First-principles data

HSE06@PBE gives SrAl₂ZrO₆ in P4/mmm, no. 123 (under 6 GPa) a calculated minimum direct energy gap of 4.359 eV.

PBE0@PBE gives WMoS₄ in P-6m2, no. 187 (+1.5% equibiaxial strain in (0001), other strain components zero) a calculated minimum direct energy gap of 2.736 eV. As measured, unstrained WMoS4 (alloy, P63/mmc) has a smallest direct gap of 1.85 eV (photoluminescence).

r2SCAN predicts that SnPbHf2O6 in Amm2 (-1% biaxial strain in the (010) plane) has a calculated minimum direct energy gap of 2.837 eV.

PBEsol predicts that CuAg₂TeS₃Br in Cm, no. 8 has a calculated minimum direct energy gap of 0.910 eV.